Compound & Symmetry & System & expt. & Functional & Remark & Result \\
\hline
Ta$_{2}$S$_{5}$ & P2/m, monoclinic & - & - & r²SCAN & - & energy of formation -0.76 eV/atom \\
CsAuF$_{2}$ & R-3m, rhombohedral & - & - & GGA-PBE & - & density 7.280 g/cm³; mean distance to the nearest neighbour 2.692 Å; lattice constant a 4.116 Å; lattice constant c 17.16 Å; mean distance from the Au site to its 6 nearest neighbours 2.589 Å \\
ZrPtAs$_{2}$Cl$_{2}$ & P2/m, monoclinic & - & - & r²SCAN & - & density of states within about 0.2 eV of the Fermi level 0.278 states/eV per atom \\
Mo3WTe8 & Imm2 & - & - & rev-vdW-DF2 & - & calculated smallest direct gap 0.920 eV \\
SnSi$_{3}$C$_{2}$Ge$_{2}$ & Cm, monoclinic & - & - & MACE-MPA-0 (machine-learned potential) & - & bulk modulus 93 GPa \\
L12 PtNi$_{3}$ & Pm-3m, cubic & - & saturation moment per atom = 0.38 μB (Cu3Au type (L1_2), ordered, annealed, ordered; extrapolated to 0 K) & WC & - & net moment 0.62 μB/atom \\
Tl$_{2}$NiSnTe$_{4}$ & I-42m, tetragonal & - & - & LDA & doubtful: it includes the strain energy of another functional's geometry & energy of formation -0.04 eV/atom \\
Ba$_{2}$Hf$_{2}$P$_{3}$Cl$_{3}$ & P-6m2, hexagonal & - & - & GGA-PBE & - & energy of formation -1.43 eV/atom \\
calcite CaCO$_{3}$ & - & (0001)-plane biaxial strain: -0.8% & - & r²SCAN+D4 & - & hole mass (harmonic mean over directions) 2.599 m_e; energy relative to the unstrained cell 0.796 meV/atom; mean in-plane stress, positive in tension -1.150 GPa \\
CuCdGaO$_{3}$ & P3m1, trigonal & P = 4 GPa & - & r²SCAN+D4 & - & calculated band gap 0.00 eV \\
TaTiRu$_{3}$Co$_{3}$ & P4mm, tetragonal & - & - & SCAN & doubtful: it includes the strain energy of another functional's geometry & energy of formation -0.15 eV/atom \\
Li$_{7}$NbAs$_{4}$ & C2/c, monoclinic & - & - & r²SCAN & doubtful & hole mass (harmonic mean over directions) 1.285 m_e \\
ZrTaCu$_{2}$ & P4mm, tetragonal & +3% biaxial (001) strain at constant perpendicular cell length & - & GGA-PBEsol & - & mean distance to the nearest neighbour 2.737 Å; shortest distance from Cu to its first shell of neighbours 2.673 Å; longest distance from Cu to its first shell of neighbours 3.505 Å \\
In$_{4}$Te$_{2}$SeS & Pm, monoclinic & - & - & GGA-PBE & - & calculated smallest direct gap 1.108 eV \\
NdOCl & Cmme, orthorhombic & - & - & r²SCAN & - & net moment 0.00 μB/atom \\
SnS & Pnma, orthorhombic & - & volume = 24.31 Å³/atom (diffraction) & GGA-PBEsol & - & volume 23.4 Å³/atom \\
PtPdSi & F-43m, cubic & uniaxial strain ε = +3% along [001] & - & rev-vdW-DF2 & doubtful & density of states within about 0.2 eV of the Fermi level 0.356 states/eV per atom; mean Fermi velocity 7.868 10⁵ m/s; energy relative to the unstrained cell -4.166 meV/atom \\
CoNi$_{3}$Si$_{8}$ & Pmmm, orthorhombic & - & - & GGA-PBEsol & doubtful & density of states within about 0.4 eV of the Fermi level 0.195 states/eV per atom \\
In$_{2}$GaP$_{2}$As & P-3m1, trigonal & - & - & LDA & - & energy of formation -0.04 eV/atom \\
Li8MnZnSi3 & R3c & - & - & GGA-PBE & - & largest spin moment on one atom 3.540 μB \\
MgZn$_{5}$O$_{6}$ & R3, rhombohedral & (0001)-plane biaxial strain: +2% & - & GGA-PBE & - & hole mass (harmonic mean over directions) 0.568 m_e; energy relative to the unstrained cell 5.924 meV/atom; mean in-plane stress, positive in tension 3.894 GPa \\
MnFeNi$_{6}$ & P4/mmm, tetragonal & - & - & LAK & - & net moment 1.38 μB/atom \\
Ge6CoNiAs6 & P21 & - & - & GGA-PBE & - & net moment 0.00 μB/atom \\
Pb$_{2}$SbNbO$_{6}$ & Amm2, orthorhombic & (001)-plane biaxial strain: +0.8% & - & SevenNet-0 (machine-learned potential) & - & energy relative to the unstrained cell 1.186 meV/atom; mean in-plane stress, positive in tension 1.410 GPa \\